| Formula | Symmetry | System | Method | Result | lab value |
|---|---|---|---|---|---|
| Br6PbPd | C2/c, no. 15 | - | r²SCAN | volumetric mass density 5.39 g/cm³; E_compound − E_competing phases 19 meV/atom; cohesive energy per atom 2.45 eV/atom | - |
| Cu2S3Si | Cmc2_1, no. 36 | - | HSE06+D3 | calculated band-gap energy 2.49 eV | Cu2S3Si (Cc): band gap = 2.56 eV (powder) |
| HfPtSn | F-43m, no. 216 | element: Pt | r2SCAN+rVV10, harmonic | one-dimensional root-mean-square displacement of platinum at 298 K from r2SCAN 0.062 Å | - |
| ScGe | Cmcm | - | r2SCAN with the coupling to phonons | γ (r2SCAN, with SOC correction if any) 2.81 mJ/(mol K²) | - |
| Rb2Hg(TeO3)2 | R-3m | - | Meep, on r2SCAN with the gap of HSE06 | efficiency η of a metalens zone (λ = 532 nm) 21.1 % | - |
| In3Te2Se2 | C2/m | (201) surface | r2SCAN+rVV10 | workfunction 4.45 eV | - |
| La2NiZn | P2_1/m, no. 11 | - | r²SCAN | net magnetic moment μ 0.00 μB/atom | - |
| AlPu2Si2 | P4/mbm, no. 127 | - | r²SCAN | volume 20.4 Å^3/atom | - |
| stillwellite-type BLaO5Si | P3_1, no. 144 | - | HSE06 | calculated E_g^dir 7.18 eV; calculated E_g^SOC 7.18 eV | - |
| La2O5Se2Zr2 | I4/mmm, no. 139 | - | r²SCAN | net magnetic moment μ 0.00 μB/atom | - |
| CN | Pnnm, no. 58 | (100) surface plane | r²SCAN | E_surf 0.55 J/m2 | - |
| In5Sb3SnTe | P1, no. 1 | - | r2SCAN+rVV10 | frequency increase Δω of the highest Raman mode on a linear contraction of 1% 8.00 1/cm | - |